Calculated properties

At the PBEsol+D3(BJ) level, zinc-blende ZnSe (F-43m) shows a cell volume per atom of 21.7 Å³ per atom. When it is measured, the volume is 22.55 Å³/atom (diffraction).

According to WC, tetragonal Cu3AsSe4 (No. 121) (P = 6 GPa) has a calculated bandgap of 0.00 eV. Experimentally, Cu3AsSe4 (I-42m) at ambient pressure has a band gap of 0.88 eV (298 K).

At the MACE-MPA-0 (machine-learned potential) level, SrHfO3 (P4/mbm) shows a formation energy per atom of -3.54 eV per atom. As measured, SrHfO3 (monoclinic) has a formation enthalpy of -1783.6 kJ/mol (298 K).

According to PBEsol, tetragonal LiBGeO4 (No. 82) (+1.2% (001) biaxial strain) has a lowest zone-center optical phonon frequency (negative if imaginary) of 229.6 cm-1.

At the PBE level, trigonal VSi2C2Sn (No. 156) shows an average DOS within approximately ±0.2 eV of the Fermi level of 0.453 states/eV per atom and a largest atomic spin magnetic moment of 1.196 μ_B.

According to PBEsol0, trigonal Cd2SSe (No. 156) has a calculated bandgap of 2.10 eV.

According to SevenNet-l3i5 (machine-learned potential), orthorhombic Ni3CoFe2B6 (No. 38) (-2.25% (010) biaxial strain) has a cell volume per atom of 8.0 Å³ per atom.

According to PBEsol, hexagonal ZrW9 (No. 187) has a formation energy per atom of 0.52 eV per atom.

At the rev-vdW-DF2 level, monoclinic SnGe3Se4 (No. 6) shows a calculated lowest direct bandgap of 0.809 eV.

According to PBEsol, monoclinic BaSrTi2O6 (BST 50/50) (No. 6) (P = 1.5 GPa) has a cell parameter a of 3.942 Å, a unit cell dimension b of 3.918 Å, a unit-cell parameter c of 7.869 Å, a crystal density of 5.693 g cm⁻³, an average distance from each atom to its closest neighbor of 2.064 Å and a shortest center-to-vertex distance in the Sr coordination polyhedron of 2.657 Å.

At the PBE level, monoclinic Nb2ZrHfS8 (No. 12) shows a cell volume per atom of 21.6 Å³ per atom.

According to LDA, tetragonal In3Mg (No. 123) (relaxed from P4/mmm) (remark: doubtful; without LO-TO splitting) has a highest Γ-point phonon frequency of 210 cm-1.

At the PW91 level, cubic SnZrSrBaO6 (No. 216) (+3% [001] uniaxial strain) shows a calculated bandgap of 3.74 eV.

According to PBEsol, cubic caesium lead fluoride has a harmonic average of the effective mass of holes over crystal directions of 0.317 m₀.

At the PBEsol level, hexagonal RuMnAs (No. 189) (-1.5% (0001) biaxial strain) shows an average DOS within approximately ±0.2 eV of the Fermi level of 0.580 states/eV per atom, a spin polarization near EF of -4.47 %, a largest atomic spin magnetic moment of 3.375 μ_B, a strain energy of 6.389 meV per atom and a mean biaxial stress (tension positive) of -4.541 GPa.

According to PBEsol, tetragonal TaTiPb2O6 (No. 123) (uniaxial ε_[100] = +1%, ε⊥ = 0) (remark: doubtful) has a largest atomic spin magnetic moment of 0.358 μ_B.

According to PBE+D3(BJ), monoclinic BiSbTe3 (No. 8) (Cm-type order, 56% pairs of dissimilar atoms) has a crystal density of 7.274 g cm⁻³, an average distance from each atom to its closest neighbor of 3.053 Å, a cell parameter a of 20.24 Å, a unit cell dimension b of 4.327 Å, a unit-cell parameter c of 14.16 Å and a β (conventional cell) of 128.0 degrees.

According to LDA, trigonal Zn2MgO3 (No. 156) (-0.75% (10-10) biaxial strain) has a harmonic average of the effective mass of holes over crystal directions of 0.800 m₀.

According to r2SCAN, cubic BiFeV (No. 216) (remark: without LO-TO splitting) has a highest Γ-point phonon frequency of 252 cm-1.

At the PBEsol level, cubic IrIn (No. 221) shows an average DOS within approximately ±0.2 eV of the Fermi level of 0.597 states/eV per atom and an average band velocity magnitude at EF of 3.179 10⁵ m/s.

According to PBE+U, orthorhombic CoMg2O3 (No. 71) has a formation energy per atom of -2.46 eV per atom.

At the PET-OMat-S+D3(BJ) (machine-learned potential) level, In2Ga2Se3Te (P3m1) (+1.5% biaxial strain in the (0001) plane) shows a cell volume per atom of 28.9 Å³ per atom.

According to PET-MAD-S 1.6 (machine-learned potential), hexagonal InPS2 (No. 187) has a lowest zone-center optical phonon frequency (negative if imaginary) of -33.15 cm-1.

According to PBE, rocksalt caesium fluoride (No. 225) (+3% (001) biaxial strain) has a cell volume per atom of 29.8 Å³ per atom. Experiment gives unstrained CsF (Fm-3m) a volume of 27.11 Å³/atom (diffraction).